DFT results

Within PET-MAD-S 1.6 (machine-learned potential), ordered In0.5Ga0.5BSb2 [Cm, no. 8] is found to have a shear modulus (Hill average) of 36.82 GPa, a Young's modulus (Hill average) of 92.28 GPa, a highest zone-centre vibration of the computed cell of 527.6 cm⁻¹, a Poisson's ratio (Hill average) of 0.253, a Vickers hardness (empirical estimate) of 5.560 GPa and a longitudinal speed of sound in a polycrystal of 4.344 km/s. Within MACE-MPA-0 (machine-learned potential), TiVZrHfO8 [Pm, no. 6] is found to have a shear modulus (Hill average) of 18.79 GPa, a Young's modulus (Hill average) of 52.63 GPa, a highest zone-centre vibration of the computed cell of 960.5 cm⁻¹, an energy of mixing from HfZr2TiO8 and HfV2TiO8 in the Pm structure of -0.051 meV/atom, a Poisson's ratio (Hill average) of 0.401 and a longitudinal speed of sound in a polycrystal of 5.627 km/s. Within MEAM (force field), Al2NiCo [Pmma, no. 51] is found to have a shear modulus (Hill average) of 82.79 GPa, a Young's modulus (Hill average) of 212.0 GPa, a Poisson's ratio (Hill average) of 0.280, a longitudinal speed of sound in a polycrystal of 6.719 km/s, a transverse speed of sound in a polycrystal of 3.712 km/s and an elastic Debye temperature of 540.0 K. Within PET-OMat-S (machine-learned potential), Fe2Co3Ga [P4/mmm] is found to have a shear modulus (Hill average) of 78.80 GPa, a Young's modulus (Hill average) of 205.5 GPa, an elastic constant C11 of 229.0 GPa, an elastic constant C12 of 142.7 GPa, an elastic constant C13 of 148.4 GPa and an elastic constant C33 of 232.8 GPa. PI3 [R-3, no. 148] was studied in PET-OMAD-S+D3(BJ) (machine-learned potential), where its shear modulus (Hill average) equals 15.46 GPa, its Young's modulus (Hill average) equals 37.58 GPa, its elastic constant C11 equals 53.32 GPa, its elastic constant C12 equals 10.85 GPa, its elastic constant C13 equals 9.61 GPa and its elastic constant C33 equals 35.05 GPa. NaCl-type HfC was studied in SevenNet-0 (machine-learned potential), where its shear modulus (Hill average) equals 151.9 GPa, its Young's modulus (Hill average) equals 380.6 GPa, its elastic constant C11 equals 540.9 GPa, its elastic constant C12 equals 114.6 GPa, its elastic constant C44 equals 120.8 GPa and its Poisson's ratio (Hill average) equals 0.253. In the lab, it shows a shear modulus of 193 GPa (polycrystal, 298 K, C/Hf 0.967, adjusted to zero porosity), a Young's modulus of 460 GPa, a C11 of 500 GPa, a C12 of 114 GPa (B1 NaCl, 298 K), a C44 of 180 GPa (B1 NaCl, 298 K) and a Poisson's ratio of 0.18 (298 K). Pd [Fm-3m] was studied in EAM (force field), where its shear modulus (Hill average) equals 49.38 GPa, its Young's modulus (Hill average) equals 136.6 GPa, its elastic constant C11 equals 232.8 GPa, its elastic constant C12 equals 175.7 GPa, its elastic constant C44 equals 71.29 GPa and its highest zone-centre vibration of the computed cell equals 213.5 cm⁻¹. As measured, Pd (Fm-3m) has a shear modulus of 48 GPa (polycrystal, 298 K), a Young's modulus of 117 GPa (fcc), a C11 of 234.1 GPa (0 K, low-temperature limit), a C12 of 176 GPa (cubic, single crystal) and a C44 of 71.2 GPa (fcc, 0 K). Within PET-MAD-S 1.6+D3(BJ) (machine-learned potential), ordered In0.5Ga0.5Se0.75Te0.25 [Pm, no. 6] is found to have a shear modulus (Hill average) of 15.92 GPa, a Young's modulus (Hill average) of 39.80 GPa and a Poisson's ratio (Hill average) of 0.250.